Simulation summary

In the lab, WSSe (alloy, P63/mmc) shows an optical gap of 1.77 eV (1 layer, micro-photoluminescence peak). PBE0@PBE gives a 2D sheet of 2H-WSSe (2 layers) a calculated smallest direct gap of 2.360 eV.
vdW-DF2 predicts that Sc₃C₂F in P3̄m1 has a calculated smallest direct gap of 0.473 eV.
As measured, GaAs (F-43m) has a band gap of 1.42 eV (sphalerite, 298 K). DFT (LDA) predicts that GaAs has a calculated smallest direct gap of 0.429 eV.
As measured, bulk TiO2 (rutile, P42/mnm) has a smallest direct gap of 3.2 eV. PBE0+D3(BJ)-ATM gives a (110)-oriented rutile TiO₂ surface (9.7 Å film) a calculated smallest direct gap of 3.655 eV.
Experiment gives BN (hexagonal (layered), P63/mmc) a smallest direct gap of 6.42 eV (film, 300 K, photocurrent excitation spectroscopy). SCAN gives a (112̄0)-oriented w-BN surface (10.2 Å film) a calculated smallest direct gap of 4.843 eV.
rev-vdW-DF2 predicts that a 2D sheet of PtSnS₂Se₂ in Pm (2 layers) has a calculated smallest direct gap of 1.095 eV.
hybrid DFT (HSE06) predicts that HgCdS₂ in P3m1 has a calculated smallest direct gap of 1.222 eV.
As measured, bulk SiC (cubic, F-43m) has a smallest direct gap of 6.0 eV (300 K). DFT-PBE gives a (110)-oriented 3C-SiC surface (6.2 Å film, hydrogen-capped) a calculated smallest direct gap of 2.468 eV.
DFT (LDA) gives the (11-20) surface of GaAlN2 in P3m1 (6.2 Å film) a calculated smallest direct gap of 2.304 eV.
DFT (LDA) predicts that a sheet of Al8Te2Se3S3 in Cm (1 layer) has a calculated smallest direct gap of 1.320 eV.
GLLB-SC gives the (110) surface of rock-salt BaTe in Fm-3m (7.4 Å film) a calculated smallest direct gap of 2.839 eV.
In experiments on bulk SrTe (Fm-3m), the smallest direct gap is 3.6 eV (optical spectroscopy). WC predicts that the (110) surface of rock-salt SrTe in Fm-3m (7.1 Å film) has a calculated smallest direct gap of 1.073 eV.